Calculated properties

rhombohedral C1 Ge5 Si4 (#160) by GFN1-xTB (tight binding) => lowest zone-center optical phonon frequency (negative if imaginary) 44.36 1/cm
half-Heusler LuPtSb (F-43m) by PBE0 => calculated band gap 1.30 eV
Cr6C5 (C2/m) by WC => density of states within about 0.4 eV of the Fermi energy 1.008 states/eV per atom
Bi2 Sb2 Se1 Te5, freestanding sheet, +3% uniaxial strain along a shortest lattice vector by PBE+D3(BJ) => calculated band gap 0.62 eV
orthorhombic Ag4 Cu1 In2 Ni1 (#25) by DFT (PBE) => heat of formation 0.03 eV/atom
hexagonal La2O2S (P-3m1) by HSE06@PBE => calculated direct gap Eg,dir 4.797 eV
cubic Na3SbSe4 (I-43m), +2% biaxial strain in the (001) plane, other dimensions held by MACE-MPA-0 (machine-learned potential) (remark: without LO-TO splitting) => highest-frequency Γ mode without LO–TO splitting 228 1/cm
monoclinic Ge3 N8 Si3 (#5), -1.2% uniaxial strain along [001] by DFT (PBE) => conduction-band effective mass 0.42 m0
orthorhombic Al1 Au1 O6 Zr2 (#25) by SevenNet-0 (machine-learned potential) => cell volume per atom 15.1 Å³/atom
tetragonal Al1 Nb1 O6 Pb2 (#123) by DFT-LDA => lowest zone-center optical phonon frequency (negative if imaginary) -84.61 1/cm
perovskite lanthanum scandium oxide by DFT (r2SCAN) (remark: doubtful: it includes the strain energy of another functional's geometry) => heat of formation -3.88 eV/atom
tungsten(IV) sulfide (WS2), freestanding sheet by DFT (PBEsol) => valence band maximum below the vacuum level 5.73 eV
GeSi2O6 (C222), -3% biaxial strain in the (001) plane by HSE06@PBE => calculated direct gap Eg,dir 6.532 eV
orthorhombic Al5 N1 P4 (#44) by DFT (PBE) (remark: doubtful) => average high-frequency dielectric constant 8.444
SnCO4 (Cc), -2% biaxial strain in the (001) plane by LAK => calculated band gap 3.08 eV
TbCuIn (P-62m), -2.25% biaxial strain in the (0001) plane by PET-OMat-S (machine-learned potential) => cell volume per atom 21.0 Å³/atom
cubic Ba1 Br1 I1 (#216), at 4 GPa by hybrid DFT (HSE06) => calculated band gap 5.13 eV; vs experimental value: Ba1 Br1 I1 (Pnma) at ambient pressure: band gap = 5.58 eV (measured exciton peak)
zinc-blende GaAs (F-43m) by DFT (PBEsol) => cell volume per atom 22.7 Å³/atom; vs experimental value: volume = 22.59 Å³/atom (diffraction)
rhombohedral Al1 Ga2 La1 O6 (#146) by DFT-LDA => calculated band gap 3.07 eV
trigonal Co6 Ga2 Mn3 Sn1 (#164), on the lattice of Mn3Co6Ga2Ge by DFT (PBEsol) => mean nearest-neighbor separation 2.388 Å, mean distance d_avg of the 8 nearest atoms from the Sn site 2.483 Å
rhombohedral S5 Se2 Zn7 (#160) by DFT (PBE) => cell volume per atom 21.2 Å³/atom
CdZnGeO4 (Imma), on the lattice of CdZnSiO4 by HSE06@PBE => calculated direct gap Eg,dir 2.325 eV
trigonal Al2 As1 Ga1 Sr1 (#156) by DFT (PBEsol) => heat of formation -0.39 eV/atom
double perovskite Ba2MgWO6 (Fm-3m) by DFT (PBE) => calculated direct gap Eg,dir 2.995 eV